Simulation summary

| Compound | Space group | System | Functional | Remark | Result | observed |
|---|---|---|---|---|---|---|
| Hf2Ti3N5 | I4/mmm | - | DFT (PBEsol) | - | unit-cell parameter a 3.077 Å; c-axis length 21.68 Å; ρ 9.234 g/cm^3; ⟨d_NN⟩ 2.102 Å | - |
| ordered Sn₀.₅Ge₀.₅S | - | 2D form | rev-vdW-DF2 | - | computed band gap E_g 1.0 eV | - |
| NaCl-type calcium monoselenide | - | - | SCAN | - | conduction-band effective mass 0.40 mₑ | - |
| ordered W₀.₅Mo₀.₅N | Pmm2, No. 25 | -1% biaxial strain parallel to (100) | DFT (PBEsol) | - | computed band gap E_g 0.0 eV | - |
| theta-tantalum(III) nitride | - | -2% biaxial strain parallel to (0001) | MACE-MPA-0 (machine-learned potential) | - | average volume per atom 11 Å³/atom | unstrained TaN (P-6m2): volume = 10.78 Å³/atom (diffraction) |
| SiGe | Pmna | -2% biaxial strain in the (001) plane | PET-MAD-S 1.6 (machine-learned potential) | - | average volume per atom 21 Å³/atom | - |
| GaAl₂N₃ | P3m1, No. 156 | +1.5% [112̄0]/[11̄00] shear strain | DFT (PBEsol) | doubtful | conduction-band effective mass 0.25 mₑ | - |
| Mg2Cd3Zn3O8 | P3m1 | +2.4% biaxial strain in the (11-20) plane | DFT (PBEsol) | - | unit-cell parameter a 3.393 Å; c-axis length 22.57 Å; ρ 5.380 g/cm^3; ⟨d_NN⟩ 2.018 Å; shortest Cd nearest-neighbour distance 2.162 Å; largest Cd–ligand distance in the first coordination shell 2.228 Å | - |
| Na₃BiO₄ | Cmmm, No. 65 | -0.8% biaxial strain parallel to (001) | PET-OMat-S (machine-learned potential) | - | lowest ω_opt(Γ) (< 0 if imaginary) 53.18 cm⁻¹ | - |
| CaZrO₂S | P4/mmm, No. 123 | - | DFT (PBEsol) | - | average volume per atom 17 Å³/atom | - |
| ordered GeSe₀.₂₅Te₀.₇₅ | C2/m, No. 12 | at 8 gigapascals | DFT (r2SCAN) | - | average volume per atom 23 Å³/atom | - |
| diindium trisulfide (In₂S₃) | - | 2D form | DFT (LDA) | - | harmonic mean of the directional hole effective masses 0.507 mₑ | - |
| indium monophosphide (InP) | P6̄m2, No. 187 | - | DFT (PBEsol) | - | electronic density of states near the Fermi level (within about 0.2 eV) 0.487 states/eV per atom; avg. Fermi velocity v_F 8.437 10⁵ m/s; ΔE relative to the ZB phase 354.5 meV per atom | - |
| ordered PbS₀.₅Se₀.₅ | P4/mmm, No. 123 | - | DFT (PBEsol) | doubtful: it includes the strain energy of another functional's geometry | energy relative to the R3m phase -287.6 meV per atom | - |
| indium monochloride (InCl) | - | 2D form, fixed InBr cell | DFT (LDA) | - | harmonic mean of the directional hole effective masses 0.602 mₑ | - |
| disodium selenite (Na₂SeO₃) | P321, No. 150 | +1.5% biaxial strain parallel to (0001) | PET-OMat-S (machine-learned potential) | - | average volume per atom 15 Å³/atom | unstrained Na2SeO3 (P21/c): volume = 14.03 Å³/atom (293 K, diffraction) |